Simulation summary

With DFT (r2SCAN), we obtain for rutile CrO2 a shear modulus of 125 GPa and a Young's modulus of 321 GPa.
Calculations on AlOF (space group Fddd, No. 70) with DFT (r2SCAN) yield a shear modulus of 129 GPa and a Young's modulus of 322 GPa.
With DFT (r2SCAN), we obtain for Ir3In2Ga2 (space group P4/mmm) a shear modulus of 73 GPa and a Young's modulus of 193 GPa.
With DFT (r2SCAN), we obtain for RuB4S4 (space group P1, No. 1) a shear modulus of 132 GPa and a Young's modulus of 300 GPa.
Calculations on Be4P6N12S (space group I-43m, No. 217) with DFT (r2SCAN) yield a shear modulus of 114 GPa and a Young's modulus of 278 GPa.
Calculations on β-PtO2 (space group Pnnm) with DFT (r2SCAN) yield a shear modulus of 99 GPa and a Young's modulus of 261 GPa.
With DFT (r2SCAN), we obtain for BaSm2MgO5 (space group P4/mbm, No. 127) a shear modulus of 68.9 GPa and a Young's modulus of 175 GPa.
With DFT (r2SCAN), we obtain for ScBe3AlC3 (space group R3m, No. 160) a shear modulus of 168 GPa and a Young's modulus of 388 GPa.
With DFT (r2SCAN), we obtain for DyCoSi3 (space group P-6m2, No. 187) a shear modulus of 105 GPa and a Young's modulus of 251 GPa.
With DFT (r2SCAN), we obtain for delafossite CuCoO2 (space group R-3m) a shear modulus of 78 GPa and a Young's modulus of 207 GPa.
Calculations on rock-salt BaO with DFT (r2SCAN) yield a shear modulus of 37 GPa and a Young's modulus of 96 GPa. As measured, BaO (Fm-3m) has a shear modulus of 35.4 GPa.
With PBE in a virtual crystal, we obtain for strained W (glide −1%, normal +1%) a shear modulus of 158 GPa, a tetragonal shear modulus C′ of 166 GPa and a Peierls stress of 1.34 GPa.